First-principles data

Cs3Sb2I9 (P-3m1) | DFT (PBE) | lattice constant a 8.664 Å | lattice constant c 10.64 Å | density 4.283 g/cm³ | mean distance to the nearest neighbour 3.268 Å | shortest distance from I to its first shell of neighbours 2.916 Å | longest distance from I to its first shell of neighbours 3.182 Å [experimental value: a = 8.407, c = 10.399 Å (layered polymorph, 300 K, powder XRD)]
Mn2ZnAl (P4/mmm) | DFT (PBEsol) | volume 12.8 Å³ per atom
Nb3Te4 (P63/m), +1.5% biaxial strain in the (0001) plane | DFT (PBE) | density of states within about 0.4 eV of the Fermi level 0.427 states/eV per atom | energy relative to the unstrained cell 2.410 meV/atom | mean in-plane stress, positive in tension 1.257 GPa
C15 LaNi2 (Fd-3m), +1% biaxial strain in the (110) plane | DFT (PBE) | volume 16.9 Å³ per atom [experimental value: unstrained LaNi2 (Fd-3m): volume = 16.80 Å³/atom (diffraction)]
cuprite Cu2O, +4.5% shear strain between [001] and [110] | PBE+D3(BJ) | hole mass (harmonic mean over directions) 0.450 m_e [experimental value: unstrained Cu2O (cuprite, Pn-3m): hole mass = 0.7 m_e (single crystal, 1.2 K, magneto-absorption up to 32 T with exciton level fit)]
SnGeSSe, two-dimensional (2D) nanosheet | GLLB-SC (remark: doubtful: the k-points may have missed a band edge, or a crossing of bands) | calculated band gap 1.49 eV
InBN2 (P3m1) | DFT (PBEsol) | lattice constant a 3.040 Å | lattice constant c 5.195 Å | density 6.135 g/cm³ | mean distance to the nearest neighbour 1.704 Å
Ag6InSn (P4/mmm), -4.5% biaxial strain in the (001) plane, other dimensions held | r2SCAN meta-GGA | density of states within about 0.2 eV of the Fermi level 0.272 states/eV per atom
TaB (Fm-3m) | PBEsol+SOC | density of states within about 0.2 eV of the Fermi level 0.200 states/eV per atom | mean Fermi velocity 5.403 10⁵ m/s
Mg3Cd3P4 (P-42m) | DFT (PBEsol) (remark: doubtful) | hole mass (harmonic mean over directions) 0.167 m_e
Mn4InAlC2 (P-6m2), on the lattice of Ti4InAlC2 | DFT (PBE) | net magnetic moment 1.19 μB per atom
Ge5SiN8 (F-43m) | DFT (PBEsol) | calculated smallest direct gap 1.909 eV
Bi2S3, two-dimensional (2D) nanosheet, +1% biaxial strain in its plane | PET-OMat-S (machine-learned potential) | energy relative to the unstrained cell 1.081 meV/atom | mean in-plane stress, positive in tension 0.449 N/m
AlGaN2 (R3m) | DFT (PBE) | density 4.622 g/cm³ | mean distance to the nearest neighbour 1.918 Å | lattice constant a 3.164 Å | lattice constant c 15.50 Å | mean distance from the Al site to its 4 nearest neighbours 1.916 Å
Pd2GeSi (P4/mmm), at 8 GPa | DFT (PBE) | density of states within about 0.2 eV of the Fermi level 0.419 states/eV per atom
Ag2HgV2O7 (P-421m) | PBE+U | volume 17.4 Å³ per atom